Calculations on a (100) slab of Sr2ZrTiO6 in I4/m, #87 (8.4 Å thick) with SevenNet-0 (machine-learned potential) yield an E_surf of 0.95 J/m2. Calculations on a (010) slab of NaLiSb2Se4 in Cm, #8 (5.7 Å thick) with DFT (LDA) yield an EA of 4.55 eV. Calculations on a (010) slab of NiCu4Al5 in Cm, #8 (6.1 Å thick) with DFT-PBE yield a work function Φ of 4.63 eV. When bulk ZrN (Fm-3m) is measured, the band gap is 0 eV (a metal, no gap). Calculations on a (110) slab of B1 ZrN (6.5 Å thick) with DFT-PBE yield a theoretical E_gap of 0.00 eV. With PET-OMat-S (machine-learned potential), we obtain for a manganese-on-magnesium substitution (Mn_Mg) in CaMg4Y in F-43m, #216 (site fraction 1/16) a substitution energy of 0.75 eV. Calculations on AgAuCd2Sb2 in P-4m2, #115 with SCAN (remark: doubtful) yield a D(E) averaged from about 0.4 eV below to about 0.4 eV above E_F of 0.317 states/eV per atom. With RPBE, we obtain for a (11-20) slab of InBP2 in R3m, #160 (7.4 Å thick) (remark: doubtful: it includes the strain energy of another functional's geometry) an E_surf of -0.07 J/m2. With PBEsol+D3(BJ), we obtain for the (11-20) surface of CuPt-ordered InGaP2 in R3m (6.0 Å film) an EA of 4.87 eV. Calculations on the (10-10) surface of Al2S3 in R-3c (7.0 Å film) with PW91 (remark: doubtful: it includes the strain energy of another functional's geometry) yield an E_surf of 0.38 J/m2. Calculations on Cu3Sn in P63/mmc, #194 with DFT (r2SCAN) yield a D(E) averaged from about 0.4 eV below to about 0.4 eV above E_F of 0.268 states/eV per atom. Calculations on a (11-20) slab of NiCu in P-6m2, #187 (8.6 Å thick) with DFT-PBEsol yield a magnetic moment per atom of 0.19 μB per atom. Calculations on a (110) slab of L10 CoNi (10.3 Å thick) with MEAM (force field) yield an E_surf of 1.97 J/m2.